{"formula": "W2NbS3Te3", "sg": "Cm", "xc": "rVV10", "mean atomic volume [Å3/atom]": 23.5}
{"formula": "CaZrSeO6", "sg": "P312", "xc": "DFT-HSE06", "CBM effective mass [m₀]": 0.56}
{"formula": "spinel Co3Se4", "sg": "Fd-3m", "xc": "BEEF-vdW", "heat of formation [eV per atom]": -0.22, "measured": "Co0.75Se (alloy, γ): formation enthalpy -71.4 kJ/mol (873 K result recalculated to 298 K with estimated heat capacity, isopiestic vapour pressure)"}
{"formula": "ordered Mg0.2Zn0.4Hg0.4Te", "sg": "Cm", "xc": "DFT-PBEsol", "mean atomic volume [Å3/atom]": 31.5}
{"formula": "plutonium silicide PuSi", "sg": "Pnma", "xc": "DFT-PBEsol", "bulk elastic modulus [GPa]": 82}
{"formula": "Co3Pt2Ni3", "sg": "R3m", "xc": "PET-OMat-S (machine-learned potential)", "remark": "without LO-TO splitting", "highest phonon wavenumber at q = 0 (without LO–TO splitting) [1/cm]": 281}
{"formula": "chalcopyrite AlCuS2", "case": "sheared by +6.75% between the [100] and [001] axes", "xc": "DFT-HSE06", "computed band gap [eV]": 3.07, "measured": "unstrained AlCuS2 (chalcopyrite, I-42d): band gap 3.49 eV (direct)"}
{"formula": "Ag2Sb2MnSe6", "sg": "C2/m", "xc": "vdW-DF2", "magnetization M [Bohr magnetons per atom]": 0.34}
{"formula": "CeZnIn", "sg": "P63/mmc", "case": "+0.75% biaxial strain in the (11-20) plane", "xc": "HSEsol", "remark": "doubtful: the cells may be in different spin or electronic states, so their differences needn't come from the stated change", "magnetization M [Bohr magnetons per atom]": 0.49}
{"formula": "silver thallium vanadium fluoride AgTlVF6", "sg": "F-43m", "case": "biaxial ε∥ = -3%, (111) plane", "xc": "DFT-r2SCAN", "remark": "doubtful: the run may have ended in a false, metastable or unconverged electronic or spin state", "DOS near EF (about ±0.2 eV) [states/eV per atom]": 0.915, "elastic strain energy [meV atom⁻¹]": 2.570}
{"formula": "niobium selenide Nb3Se", "sg": "Pm-3n", "xc": "AM05", "heat of formation [eV per atom]": -0.23}
{"formula": "bismuth manganese fluoride BiMn2F9", "sg": "P-3m1", "xc": "DFT-PBEsol", "magnetization M [Bohr magnetons per atom]": 0.67}
{"formula": "GaPO4", "sg": "P6222", "xc": "evGW@r2SCAN", "computed minimum direct energy gap [eV]": 9.044, "measured": "GaPO4 (P3121): band gap 7.1 eV"}
{"formula": "Fe3Co2", "sg": "P-3m1", "xc": "DFT-PBEsol", "unit-cell parameter a [angstrom]": 3.857, "lattice constant c [angstrom]": 4.748, "ρ_calc [g/cm3]": 7.750, "average nearest-neighbor distance ⟨dNN⟩ [angstrom]": 2.322, "minimum first-shell coordination distance d_min of Fe [angstrom]": 2.316, "d_max from Fe to its first coordination shell [angstrom]": 2.795}
{"formula": "vanadium tin germanide VSnGe", "sg": "P3112", "xc": "PET-OMat-S (machine-learned potential)", "heat of formation [eV per atom]": 0.05}
{"formula": "Ti4Mn3Ru", "sg": "Pmmm", "xc": "DFT-r2SCAN", "remark": "doubtful", "heat of formation [eV per atom]": -0.32}
{"formula": "C12H12Cl4N2Pd", "sg": "P-1", "xc": "r2SCAN+D3(BJ)", "computed band gap [eV]": 1.38}
{"formula": "GeS2", "sg": "I-42d", "xc": "DFT-HSE06", "computed minimum direct energy gap [eV]": 3.881, "hole effective mass (harmonic mean over directions) [m₀]": 0.665}
{"formula": "Pd-Cu compound PdCu2", "sg": "C2/m", "case": "at a pressure of 16 GPa", "xc": "CHGNet 0.3.0 (machine-learned potential)", "mean atomic volume [Å3/atom]": 12.0}
{"formula": "Mg-Lu-Ag compound MgLuAg2", "sg": "P4/mmm", "xc": "SG4", "heat of formation [eV per atom]": -0.25}
{"formula": "yttrium iridium silicide YIrSi3", "sg": "I4mm", "xc": "DFT-PBEsol", "mean atomic volume [Å3/atom]": 16.8}
{"formula": "BaAlInPo4", "sg": "P4222", "xc": "DFT-PBEsol", "mean atomic volume [Å3/atom]": 37.3}
{"formula": "Fe-Cu compound FeCu3", "sg": "I4/mmm", "xc": "SevenNet-l3i5 (machine-learned potential)", "bulk elastic modulus [GPa]": 133}
{"formula": "GaAu2AsSe4", "sg": "I-4", "xc": "DFT-PBEsol", "heat of formation [eV per atom]": -0.04}